Calculated properties

Lu2InSi2 (P4/mbm) was studied in DFT (r2SCAN), where its theoretical band gap E_g equals 0.00 eV.
Within DFT (r2SCAN), the (0001) surface of SrCu2Si (P63/mmc) is found to have a γ_surf of 0.94 J m⁻².
GdCu18In9Ga8O36 (P3m1) was studied in DFT (r2SCAN), where its V/N equals 12.5 Å3/atom.
Within DFT (r2SCAN), Co2GeSi (P21) is found to have a G of 106 GPa and a Young modulus of 273 GPa.
Within r2SCAN+rVV10, kesterite Ag2CdSnS4 is found to have a bulk modulus B of 60 GPa.
Cu2CdSiS4 (I-42m) was studied in r2SCAN+rVV10, where its E_f equals -0.64 eV/atom.
Within DFT (r2SCAN), Y5MgAl3 (P63/mcm) is found to have a G of 38 GPa and a Young modulus of 92 GPa.
Within DFT (r2SCAN), the Pd17Tl7 (1 0 1) surface (P4/mmm) is found to have an adsorption energy of intact H2O (r²SCAN) of -0.38 eV.
Within hybrid DFT (HSE06), defect chalcopyrite CoGa2S4 is found to have a theoretical min. direct gap of 3.21 eV and a theoretical band gap including spin-orbit coupling of 3.04 eV.
Within r2SCAN+rVV10, a neutral S vacancy in Ca2TeS (R-3m) (S-rich) is found to have a defect formation enthalpy ΔH_f of 5.40 eV.
Within DFT (r2SCAN), LiReO4 (I41/acd) is found to have a V/N of 14.1 Å3/atom. Experiment gives LiReO4 (P-1) a volume of 14.47 Å³/atom (diffraction).
Within DFT (r2SCAN), open-framework Si (Si24) is found to have a V/N of 21.6 Å3/atom. When Si (Fd-3m) is measured, the volume is 20.02 Å³/atom (diffraction).